Simulation summary

Task: estimate the DFT-r2SCAN result for La2Li2Sb3As (P4mm).
Answer: volume per atom 25.5 Å³ per atom

Q: What does DFT-PBE give for Ho2Cr2C3 (C2/m)?
A: The volume per atom is 13.3 Å³ per atom.

Q: What does HSEsol give for Ti2TlCsO5 (Cm)?
A: The volume per atom is 16.8 Å³ per atom.

Task: estimate the DFT-r2SCAN result for ReMn2O7 (R-3m).
Answer: volume per atom 11.8 Å³ per atom

Task: estimate the DFT-r2SCAN result for VMo2N3 (P-6m2).
Answer: volume per atom 9.5 Å³ per atom

Task: estimate the DFT-r2SCAN result for MnCuY2O6 (P2_1/c).
Answer: volume per atom 10.9 Å³ per atom

Task: estimate the DFT-r2SCAN result for BaAg2CuV2O8 (P-1).
Answer: volume per atom 13.7 Å³ per atom

Q: What does DFT-r2SCAN give for CuKIO5 (C2/c)?
A: The volume per atom is 14.9 Å³ per atom.

Q: What does DFT-PBE give for SrCr2O4 (Fd-3m)?
A: The volume per atom is 12.7 Å³ per atom.
In the lab, SrCr2O4 (Pmmn) shows a volume of 12.51 Å³/atom (diffraction).

Q: What does DFT-r2SCAN give for sodium tetrafluoroaurate(III) (I4/mcm)?
A: The volume per atom is 13.7 Å³ per atom.
In the lab, it shows a volume of 13.90 Å³/atom (diffraction).

Q: What does DFT-r2SCAN give for La2PoI4 (C2/m)?
A: The volume per atom is 39.8 Å³ per atom.

Task: estimate the r2SCAN+rVV10 result for Ir2Te3 (Pbcn).
Answer: volume per atom 22.2 Å³ per atom

Q: What does r2SCAN+U give for honeycomb Co2Li3SbO6?
A: The volume per atom is 9.6 Å³ per atom.

Task: estimate the DFT-r2SCAN result for Sn3Au2Mg (P-4m2).
Answer: volume per atom 23.6 Å³ per atom

Q: What does DFT-PBE give for dipalladium trioxide (Cmmm)?
A: The volume per atom is 11.7 Å³ per atom.

Q: What does DFT-r2SCAN give for Li2AgSb (F-43m)?
A: The volume per atom is 18.1 Å³ per atom.
When it is measured, the volume is 17.83 Å³/atom (diffraction).